Simulation summary

compound, symmetry, system, lab value, functional, remark, result
monoclinic NiCu6, "C2/m, #12", -, -, PBEsol, -, electronic density of states near the Fermi level (within about 0.2 eV) 0.429 states/eV per atom
NbPtB, Cmcm, "neutral B vacancy, 30-atom cell", -, r2SCAN, -, largest displacement magnitude among host-lattice atoms 0.087 Å
trigonal FeCo5, "P-3m1, #164", -, -, HSE12s, -, total magnetic moment per atom 2.27 Bohr magnetons per atom
monoclinic Y4GaAsS2, "P2/m, #10", "neutral arsenic-site vacancy, vs. pure elements, 32 atoms/cell", -, PET-OMat-S (machine-learned potential), -, E_form 3.31 eV
wolframite-type NiMoO4, -, "calcium at the molybdenum position, x_Ca = 25%", "undoped NiMoO4 (P2/c): band gap 1.7 eV (polycrystal, 295 K, optical reflectance edge)", HSE06, not the ground state, calculated largest Eg near the Fermi energy 1.620 eV; calculated HOMO-LUMO gap 1.620 eV; total spin moment per cell 4 μ_B; highest spin moment of any atom 1.037 μ_B
cubic V12CoPd3, "Fm-3, #202", -, -, mBEEF, -, electronic density of states near the Fermi level (within about 0.4 eV) 1.198 states/eV per atom
trigonal ordered Sc0.375In0.25Al0.375N, "P3m1, #156", "neutral indium-site vacancy (site 2 of 2), vs. pure elements, 48 atoms/cell", -, MACE-MPA-0 (machine-learned potential), -, E_form 4.87 eV
monoclinic Mn4SnO8, "C2/m, #12", "neutral oxygen-site vacancy (site 2 of 3), 26 atoms/cell", -, r2SCAN, not the ground state, total spin moment per cell 34 μ_B; highest spin moment of any atom 4.244 μ_B
monoclinic ordered Zr1.5Ti0.5Ni2InSb, "C2, #5", -, -, PET-OMat-S (machine-learned potential), -, S-wave velocity of the polycrystalline material 2.979 km s⁻¹; Debye temperature from elastic constants 370.3 K
monoclinic CsCo3O6, "C2/m, #12", "neutral oxygen-site vacancy (site 1 of 2), 30 atoms/cell", -, r2SCAN, -, average nearest-neighbor outward relaxation at the defect site 0.017 Å; largest displacement magnitude among host-lattice atoms 0.078 Å
triclinic Pb2VO2F5, "P-1, #2", "strontium at the lead position (site 1 of 2), on 1 of 8 sublattice sites", -, HISS, -, calculated largest Eg near the Fermi energy 4.815 eV; calculated HOMO-LUMO gap 4.815 eV
orthorhombic Au6Ag5Ge, "Immm, #71", "neutral silver-site vacancy (site 2 of 3), 36 atoms/cell", -, PBEsol, -, electronic density of states near the Fermi level (within about 0.4 eV) 0.313 states/eV per atom
monoclinic ordered In0.2Ga0.8P0.8As0.2, "Cm, #8", -, -, r2SCAN, -, harmonic average of the effective mass of holes over crystal directions 0.215 mₑ
auricupride (AuCu3), -, "tantalum at the copper position, on 1 of 24 sublattice sites", -, PBEsol, -, energy of substitution 0.86 eV
orthorhombic HfNbN2, "Pbcm, #57", -, -, PBEsol, -, bulk modulus K 305 GPa
V3GaO8, Cm, "Ti substituting for V (site 1 of 3), 11.1% Ti", -, vdW-DF, -, total spin moment per cell 5 μ_B; highest spin moment of any atom 0.960 μ_B
Rb3NiO2, P42/mnm, "(100) surface, 9.3 Å film", -, HSE06, -, highest spin moment of any atom 0.943 μ_B
rhombohedral Y4SeS2, "R-3m, #166", -, -, HSE06, -, electronic density of states near the Fermi level (within about 0.2 eV) 0.379 states/eV per atom
monoclinic B4NP2As, "Cm, #8", -, -, r2SCAN, -, a 5.755 Å; b-axis lattice constant 3.015 Å; lattice parameter c 10.57 Å
tetragonal Na3GaI4, "I4/mmm, #139", "zinc at the gallium position, on 1 of 4 sublattice sites", -, PET-OMat-S (machine-learned potential), -, energy of substitution 0.92 eV
rhombohedral BaCu2Si, "R-3m, #166", "neutral silicon-site vacancy, 32 atoms/cell", -, r²SCAN+SOC, -, electronic density of states near the Fermi level (within about 0.4 eV) 0.450 states/eV per atom
tetragonal GdPt2Ge2(100) slab, "P4/nmm, #129", 6.4-Å-thick slab, -, r2SCAN, -, work function φ 4.28 eV
Mg14GaSn, P-6m2, "neutral Ga-on-Mg antisite (next to 12 Mg), 32-atom cell", -, SG4, -, electronic density of states near the Fermi level (within about 0.4 eV) 0.418 states/eV per atom
monoclinic CuCd2InSe4(010) slab, "Cm, #8", 10.5-Å-thick slab, "bulk CuCd2InSe4 (alloy, F-43m): band gap 1.05 eV", PBEsol, -, calculated lowest direct bandgap 0.483 eV
TaNbC2, P4/nmm, -, -, GAM, -, electronic density of states near the Fermi level (within about 0.4 eV) 0.334 states/eV per atom
monoclinic ordered Sn0.25Ge0.75S0.5Te0.5, "Pm, #6", "antimony at the germanium position (next to 1 S), on 1 of 12 sublattice sites", -, PBEsol, -, a 6.073 Å; b-axis lattice constant 4.040 Å; lattice parameter c 8.207 Å; d_avg (doped site to nearest atom) 2.545 Å; change in cell volume per atom 0.469 %
monoclinic CaZnAs(010) slab, "C2/m, #12", 8.4-Å-thick slab, -, TM, doubtful: it includes the strain energy of another functional's geometry, surface energy 0.80 J m⁻²
Sc3Rh2PdGa3, P31m, "neutral Sc-on-Rh antisite, 27-atom cell, from the pure elements", -, vdW-DF3-opt2, doubtful: it includes the strain energy of another functional's geometry, E_form 2.36 eV
orthorhombic TiTaW2, "Imm2, #44", -, -, WC, doubtful: it includes the strain energy of another functional's geometry, formation energy from the elements -0.07 eV per atom
tetragonal ZrTi2TaN, "P4/mmm, #123", -, -, RPA@r²SCAN, doubtful: the cell and its end members may not have kept one structure, enthalpy of mixing ΔH_mix from the Pm-3m end members Ti3TaN and Zr3TaN 13.95 meV per atom
CsCl-type ScAl, -, -, -, LDA, -, calculated electronic band gap 0.00 eV
monoclinic TaW5(110) slab, "C2/m, #12", 12.0-Å-thick slab, -, optPBE-vdW, -, electronic density of states near the Fermi level (within about 0.2 eV) 0.665 states/eV per atom